B₅H₉ (I4mm) by r2SCAN+D3(BJ) (remark: doubtful) -> harmonic mean of the directional hole effective masses 2.189 mₑ
Sr2ZnH6 (I4/mmm) by r2SCAN -> harmonic mean of the directional hole effective masses 0.312 mₑ
ordered Hf₀.₅Zr₀.₅S₂ (P-3m1) by TASK -> harmonic mean of the directional hole effective masses 0.885 mₑ
C₁₄H₁₄Cl₂HgN₂O (P-1) by HSE06+D3 (remark: doubtful) -> harmonic mean of the directional hole effective masses 2.821 mₑ
Pt₂S₃Se₃Ti (R3) by TASK (remark: doubtful) -> harmonic mean of the directional hole effective masses 1.335 mₑ
Pb₂Se₅Zn₃ (R3m), at 3 GPa by r2SCAN -> harmonic mean of the directional hole effective masses 0.463 mₑ
FrRb₂TaTe₄ (I-42m) by r2SCAN -> harmonic mean of the directional hole effective masses 0.915 mₑ
BrF₃Tl₄ (Pmmm) by LDA -> harmonic mean of the directional hole effective masses 0.373 mₑ
Ge₇Si₅ (Pm) by MS-PBEl -> harmonic mean of the directional hole effective masses 0.158 mₑ
YAlCO (R-3m), -2.4% uniaxial strain along [11-20], other dimensions held by r2SCAN -> harmonic mean of the directional hole effective masses 0.432 mₑ, elastic strain energy 8.120 meV per atom, uniaxial stress σ (positive in tension) -8.095 GPa
BaHfBi2O8 (C2/m) by HSE06 (remark: doubtful) -> harmonic mean of the directional hole effective masses 5.629 mₑ
Mg2BeCd2HgS6 (Pm) by SCAN -> harmonic mean of the directional hole effective masses 0.527 mₑ
Cd3Mg3SSe5 (P3m1) by WC -> harmonic mean of the directional hole effective masses 0.377 mₑ
FeSi₂ (Cmce), +3% biaxial strain in the (100) plane by WC -> harmonic mean of the directional hole effective masses 0.268 mₑ; vs measured: unstrained FeSi2 (Cmce): hole mass 0.9 m_e (multi-band fit to Udono's measured conductivity)
CsN₂O₈Ta (C2/m) by PBEsol (remark: doubtful) -> harmonic mean of the directional hole effective masses 3.279 mₑ
H₂KO₃PS (Cm), +2% biaxial strain in the (001) plane by vdW-DF -> harmonic mean of the directional hole effective masses 8.117 mₑ, elastic strain energy 2.114 meV per atom, average in-plane stress (σ_xx + σ_yy)/2 (tensile > 0) 1.099 GPa
O₆PbSb₂ (P-31m), -4.5% biaxial strain in the (0001) plane, other dimensions held by r2SCAN -> harmonic mean of the directional hole effective masses 0.617 mₑ, elastic strain energy 75.36 meV per atom, average in-plane stress (σ_xx + σ_yy)/2 (tensile > 0) -19.60 GPa
Sr2ScO3F (P4/nmm) by r2SCAN -> harmonic mean of the directional hole effective masses 1.700 mₑ
Al₄InN₇Sc₂ (R3m), +2% biaxial strain in the (0001) plane, other dimensions held by r2SCAN -> harmonic mean of the directional hole effective masses 0.753 mₑ, elastic strain energy 11.73 meV per atom, average in-plane stress (σ_xx + σ_yy)/2 (tensile > 0) 7.621 GPa
Sc4In3N7 (I4/mmm), +0.5% biaxial strain in the (001) plane by r2SCAN -> harmonic mean of the directional hole effective masses 0.513 mₑ, elastic strain energy 0.500 meV per atom, average in-plane stress (σ_xx + σ_yy)/2 (tensile > 0) 1.776 GPa
AgAlSnTe₄ (I-4) by PBEsol -> harmonic mean of the directional hole effective masses 0.176 mₑ
CaO₄Ru (I4₁/amd), -3% biaxial strain in the (001) plane by PBEsol -> harmonic mean of the directional hole effective masses 2.665 mₑ, highest spin moment of any atom 0.972 μB, elastic strain energy 13.11 meV per atom, average in-plane stress (σ_xx + σ_yy)/2 (tensile > 0) -4.780 GPa
TlAu2BiCl6 (R-3) by PBEsol (remark: doubtful: it relaxed to a cell whose proportions differ from the given one's by over 8%) -> harmonic mean of the directional hole effective masses 1.535 mₑ
CsK2AsO4 (I-42m), +0.5% uniaxial strain along [110] by r2SCAN (remark: doubtful) -> harmonic mean of the directional hole effective masses 3.660 mₑ